Simulation summary

rVV10 predicts that TiSe2 (P63/mmc) has a cell volume per atom of 23 Å3/atom. When TiSe2 (P-3m1) is measured, the volume is 21.60 Å³/atom (diffraction).
DFT-LDA predicts that a free-standing 2D crystal of Sb2Te3 (under an in-plane biaxial strain of -1.5%) has a VBM depth below vacuum of 5.0 eV.
PET-MAD-S 1.6 (machine-learned potential) gives GeP3 (R-3m) (at 2 GPa) a cell volume per atom of 17 Å3/atom. In the lab, GeP3 (R-3m) at ambient pressure shows a volume of 17.81 Å³/atom (diffraction).
BLYP gives tetragonal Ca2TiSnO6 (P4/mmm, tetragonal) (remark: doubtful: it includes the strain energy of another functional's geometry) a ΔHf of -2.6 eV atom⁻¹.
SevenNet-0 (machine-learned potential) gives rhombohedral SrAl2TiO6 (R32, rhombohedral) a cell volume per atom of 10 Å3/atom.
DFT (PBE) gives tetragonal HfGeN2 (P4/mmm, tetragonal) a Debye temperature (elastic) of 428.3 K.
PET-OMat-S (machine-learned potential) predicts that hexagonal Mo5Ge3 (P63/mcm, hexagonal) has a cell volume per atom of 15 Å3/atom.
DFT (PBEsol) gives hexagonal BaPd5 (P6/mmm, hexagonal) (using the CaPd5 cell parameters) a density of states within about 0.2 eV of the Fermi energy of 0.932 states/eV per atom, a Voigt–Reuss–Hill shear modulus of 63.39 GPa, a Hill Young's modulus EH of 169.1 GPa, an elastic constant C11 of 245.8 GPa, an elastic constant C12 of 129.8 GPa and an elastic constant C13 of 124.6 GPa.